First-principles data

Calculations on Ga3AlN4 (Pm) with GGA-PBEsol yield a mean electron mass of 0.21 m_e.
With GGA-PBEsol, we obtain for Pb2HgSeTe2 (P3m1) a hole mass (harmonic mean over directions) of 0.175 m_e.
Calculations on Ba2Hg3As2O2 (I4/mmm) with HSEsol yield a computed band gap of 0.00 eV.
Calculations on cubic BaSnO3 (Pm-3m) with GGA-PBEsol yield a volume of 14.1 Å³/atom. Measurements on it find a volume of 13.87 Å³/atom (diffraction).